Calculated properties

- cubic perovskite LaScO3 (space group Pm-3m): revTPSS volume 13.4 Å³/atom; vs experiment: LaScO3 (Pnma): volume = 13.31 Å³/atom (diffraction)
- ordered PbCd3Se3.5S0.5 (space group Cm): MACE-MPA-0 (machine-learned potential) volume 25.3 Å³/atom
- Hf7NbC2N2 (space group Pmm2): MACE-MPA-0 (machine-learned potential) volume 15.7 Å³/atom
- Mg2Nb3O8 (space group C2/m): PBEsol volume 11.7 Å³/atom
- BaCu2O2 (space group I41/amd), +3% uniaxial strain along [001]: SevenNet-l3i5 (machine-learned potential) volume 17.1 Å³/atom; vs experiment: unstrained BaCu2O2 (I41/amd): volume = 16.48 Å³/atom (diffraction)
- WNiCu (space group Cmmm): r2SCAN volume 12.7 Å³/atom
- Mg2Hg6S5Se3 (space group P3m1), -2.4% biaxial strain in the (11-20) plane: BEEF-vdW volume 27.5 Å³/atom
- ordered Zr0.5Ti0.5PdSi (space group P-4m2), P-4m2 order with 33% unlike pairs: PBEsol volume 18.0 Å³/atom
- RuO4 (space group C2/c): r2SCAN+D3(BJ) volume 14.6 Å³/atom
- C2H5AsO2 (space group P1), at 4 GPa: optPBE-vdW volume 9.4 Å³/atom
- Ti7Co (space group Im-3m): r2SCAN volume 15.9 Å³/atom
- KOsBr6 (space group R-3m), at 1 GPa: PET-OMat-S (machine-learned potential) volume 34.4 Å³/atom